Simulation summary

Formula	Symmetry	Case	Method	Calculated electronic band gap [eV]	expt.
BaZn(CO3)2	R-3c	-	DFT (r2SCAN)	4.6	-
LiNaTe	P6̄m2	-	hybrid DFT (HSE06)	2.0	-
Ga₇As₅Se₂I₂	Imm2	-	hybrid DFT (HSE06)	1.6	-
LiKF₂	I4̄2d	-	hybrid DFT (HSE06)	8.7	-
HfGaInS₅	R3m	-	r2SCAN+rVV10	1.3	-
NbLiOF₄	C2	-	GW (G0W0@r2SCAN)	8.0	-
RaHBr	P4/nmm	-	hybrid DFT (HSE06)	4.4	-
HF	Cmc2₁	-	hybrid DFT (HSE06)	10.4	-
TaH₃As₂O₉	C2	start: r²SCAN	GW (G0W0@r2SCAN)	6.2	-
Al₃In₂K₂F₁₃	C2/m	-	DD-r2SCANH with spin-orbit coupling	3.3	-
IrPS	P213	-	DD-r2SCANH with spin-orbit coupling	2.5	-
Li₂NaBr₃	Cmc2₁	-	DFT (r2SCAN)	5.1	-
SrKPSe₃S	Pnma	-	r2SCAN+rVV10	2.0	-
monoclinic InSe	-	start: r²SCAN	GW (G0W0@r2SCAN)	1.7	InSe (ε and β): band gap = 1.25 eV (298 K, direct, approximate)
monoclinic Cu₂SiS₃	-	-	DD-r2SCANH with spin-orbit coupling	2.6	band gap = 2.56 eV (powder)
brannerite-type V₂MgO₆	-	-	hybrid DFT (HSE06)	4.2	-